| formula | symmetry | system | functional | result | expt. |
|---|---|---|---|---|---|
| Fe6CoPt | P4/mmm | +1% biaxial strain in the (001) plane | DFT (PBE) | density of states within about 0.2 eV of the Fermi level 0.573 states/eV per atom; spin polarisation near the Fermi level -40.97 %; largest spin moment on one atom 2.765 μB | - |
| InGaN₂ | P3m1 | - | B3PW91 | theoretical band gap 1.68 eV | In0.5Ga0.5N (alloy, wurtzite, P63mc): band gap = 1.75 eV (film, 295 K, optical absorption) |
| MoW₃S₈ | Imm2 | under biaxial strain of +1.6% in the (001) plane, other dimensions fixed | optB88-vdW | hole mass (harmonic mean over directions) 0.675 m_e | - |
| AlN | P6₃/mmc | pressurized to 1.5 GPa | r2SCAN+rVV10 | mean electron mass 0.29 electron masses | - |
| CdGe₂SiTe₅ | P3m1 | - | r2SCAN+rVV10 | density of states within about 0.2 eV of the Fermi level 0.547 states/eV per atom | - |
| HfTi2IrSi4 | Pm | -1.2% biaxial strain in the (001) plane | SCAN | density of states within about 0.2 eV of the Fermi level 0.459 states/eV per atom | - |
| Hf₃TiS₈ | P2/m | -0.75% biaxial strain parallel to (001) | PET-OMAD-S+D3(BJ) (machine-learned potential) | volume 19.2 Å³ per atom | - |
| MoReSe₄ | - | 2D sheet, +0.8% in-plane uniaxial strain perpendicular to the shortest lattice vector | DFT (PBE) | lattice constant a 3.238 Å; lattice constant b 5.833 Å; mean distance to the nearest neighbour 2.525 Å; height between the outermost atoms 3.568 Å; shortest distance from Mo to its first shell of neighbours 2.539 Å; longest distance from Mo to its first shell of neighbours 2.615 Å | - |
| PtPdSi | F4̄3m | - | DFT (r2SCAN) | density of states within about 0.2 eV of the Fermi level 0.442 states/eV per atom; mean Fermi velocity 6.653 10⁵ m/s | - |
| SrHfCl₂ | P3̄m1 | - | PET-MAD-S 1.6 (machine-learned potential) | energy of formation -1.00 eV per atom | - |
| V₄CN₃ | Pm3̄m | uniaxial [001] strain of -3.6% | DFT (PBE) | density of states within about 0.2 eV of the Fermi level 0.733 states/eV per atom | - |
| alpha′-FeCo | - | - | DFT (r2SCAN) | volume 11.4 Å³ per atom | volume = 11.66 Å³/atom (diffraction) |
| NiAl₂ | I4/mmm | under +2.25% shear between [001] and [100] | DFT (PBE) | density of states within about 0.2 eV of the Fermi level 0.259 states/eV per atom; mean Fermi velocity 8.126 10⁵ m/s; energy relative to the unstrained cell 2.275 meV/atom; shear stress 2.388 GPa | - |
| MnFeCo₂ | Imm2 | -1.2% biaxial strain parallel to (001) | DFT (PBEsol) | lattice constant a 2.758 Å; lattice constant b 3.911 Å; lattice constant c 8.064 Å; density 8.732 g/cm³; mean distance to the nearest neighbour 2.393 Å; shortest distance from Fe to its first shell of neighbours 2.393 Å | - |
| In2TeSe | R3m | - | r2SCAN+rVV10 | mean electron mass 0.07 electron masses | - |
| W₂In₂PGe | Amm2 | - | PBE+D3(BJ) | density of states within about 0.2 eV of the Fermi level 0.485 states/eV per atom | - |